First-principles data

formula  space group  system  method  remark  result  measured
orthorhombic NbV2Si6  C222  -  GGA-PBEsol  -  formation energy -0.59 eV per atom  -
trigonal ordered Cd0.5Zn0.5Te  P3m1  -3% uniaxial strain along [11-20]  r²SCAN  -  hole mass (harmonic mean over directions) 0.256 m_e  -
orthorhombic KSbCrO3  Imm2  -  r²SCAN  -  density of states within about 0.2 eV of the Fermi level 0.264 states/eV per atom; spin polarisation near the Fermi level 36.16 %; largest spin moment on one atom 2.409 μB  -
GeSiO4  Cmmm  on the lattice of SnSiO4  PBE+U  -  hole mass (harmonic mean over directions) 1.493 m_e  -
cubic Li2S  Fm-3m  -  PBEsol+D3(BJ)  -  volume 14.6 Å³ per atom  volume 15.62 Å³/atom (diffraction)
Zr10AlSi6Sn  P-31m  -  r²SCAN  -  formation energy -0.71 eV per atom  -
rhombohedral ordered ZnIn0.5Al1.5O4  R-3m  -  HSE  -  calculated band gap 4.55 eV  -
trigonal ordered In0.75Ga0.25Se  P3m1  +2% uniaxial strain along [1-100], other dimensions held  PBE+D3(BJ)  -  mean distance to the nearest neighbour 2.624 Å; shortest distance from Ga to its first shell of neighbours 2.547 Å; longest distance from Ga to its first shell of neighbours 2.632 Å  -
tetragonal ordered Ca0.5Ba0.5ZrO3  P4/mmm  -  PBE0@PBE  -  calculated band gap 5.78 eV  -
Cd2SeTe  R-3m  -  GGA-PBEsol  -  density of states within about 0.2 eV of the Fermi level 0.324 states/eV per atom; mean Fermi velocity 4.585 10⁵ m/s  -
trigonal ordered SnSe1.5Te0.5  P3m1  -  optB88-vdW  doubtful: it includes the strain energy of another functional's geometry  formation energy -0.12 eV per atom  -
monoclinic Hf2Ru5N7  C2/m  -  RPBE  -  density of states within about 0.4 eV of the Fermi level 0.484 states/eV per atom  -
matlockite-type LaOCl  -  -  r²SCAN  -  shear modulus (Hill average) 37.39 GPa; Young's modulus (Hill average) 96.41 GPa; elastic constant C11 141.3 GPa; elastic constant C12 51.93 GPa; elastic constant C13 55.04 GPa  -
monoclinic CuAl7  C2/m  -1.2% biaxial strain in the (001) plane  GGA-PBEsol  -  density of states within about 0.2 eV of the Fermi level 0.369 states/eV per atom; energy relative to the unstrained cell 2.103 meV/atom; mean in-plane stress, positive in tension -1.924 GPa  -
tetragonal IrRh4Al5  P4/m  -  PET-OMat-S (machine-learned potential)  -  formation energy -1.06 eV per atom  -
orthorhombic V2HfMoSe8  Cmmm  -  GGA-PBE  -  density 6.153 g/cm³; mean distance to the nearest neighbour 2.494 Å; lattice constant a 8.705 Å; lattice constant b 8.810 Å; lattice constant c 7.094 Å; mean distance from the Se site to its 3 nearest neighbours 2.544 Å  -
Mg3Mn4O7  Immm  -1.2% biaxial strain in the (100) plane  GGA-PBEsol  -  density of states within about 0.4 eV of the Fermi level 0.288 states/eV per atom; spin polarisation near the Fermi level 11.74 %; largest spin moment on one atom 4.179 μB; energy relative to the unstrained cell 2.876 meV/atom; mean in-plane stress, positive in tension -3.503 GPa  -
B2 AuCd  -  -  GGA-PBEsol  without LO-TO splitting  highest zone-center phonon 124 cm⁻¹  -
Al4Se3S  P3m1  -1% biaxial strain in the (0001) plane  PBE+D3(BJ)  -  lattice constant a 3.649 Å; lattice constant c 16.19 Å; density 3.353 g/cm³; mean distance to the nearest neighbour 2.409 Å; shortest distance from Se to its first shell of neighbours 2.431 Å; longest distance from Se to its first shell of neighbours 2.432 Å  -
Al3P2As  P3m1  +0.5% uniaxial strain along [0001]  PBE+D3(BJ)  -  energy relative to the unstrained cell 0.240 meV/atom; uniaxial stress, positive in tension 0.729 GPa  -
orthorhombic SnCaHf2O6  Amm2  -  r²SCAN  -  electron effective mass 0.85 electron masses  -
tetragonal ZrSnS4  P-4m2  at 1 GPa  LDA  doubtful  density of states within about 0.2 eV of the Fermi level 0.126 states/eV per atom  -
rhombohedral FeCu  R-3m  -  GGA-PBEsol  -  formation energy 0.16 eV per atom  FeCu (alloy, Fm-3m): formation enthalpy 25.99 kJ/mol (DSC heat of decomposition into Fe and Cu)
orthorhombic FeMnNi  Fmm2  -1% uniaxial strain along [100]  GGA-PBE  -  magnetic moment 0.00 μB per atom  -
CsCl-type RuGa  -  -  SevenNet-l3i5 (machine-learned potential)  -  bulk modulus 200 GPa  -
tetragonal Mg6InSn  P4/mmm  -  r²SCAN+rVV10  -  density of states within about 0.2 eV of the Fermi level 0.396 states/eV per atom  -
rhombohedral AgMn3Fe2O8  R3m  at 3 GPa  r²SCAN  -  density of states within about 0.4 eV of the Fermi level 0.524 states/eV per atom; spin polarisation near the Fermi level -89.41 %; largest spin moment on one atom 3.880 μB  -
cubic Mn3S4  Fd-3m  +3.6% biaxial strain in the (111) plane, other dimensions held  MACE-MPA-0 (machine-learned potential)  -  energy relative to the unstrained cell 8.662 meV/atom; mean in-plane stress, positive in tension 1.902 GPa  -
fergusonite LaNbO4  C2/c  +3% biaxial strain in the (001) plane  GGA-PBEsol  -  energy relative to the unstrained cell 8.053 meV/atom; mean in-plane stress, positive in tension 2.457 GPa  -
SnSiGe2  Cm  -1% uniaxial strain along [100]  LDA  -  volume 23.9 Å³ per atom  -
orthorhombic MnFePdPt  Pmm2  on the lattice of MnFePdNi  GGA-PBEsol  -  density of states within about 0.2 eV of the Fermi level 1.153 states/eV per atom; mean Fermi velocity 2.703 10⁵ m/s; spin polarisation near the Fermi level 5.69 %; largest spin moment on one atom 2.988 μB  -
monoclinic Cd3STe2  Cm  -  LDA  doubtful: the gap is so narrow that the bands may be crossed or inverted  calculated band gap 0.08 eV  -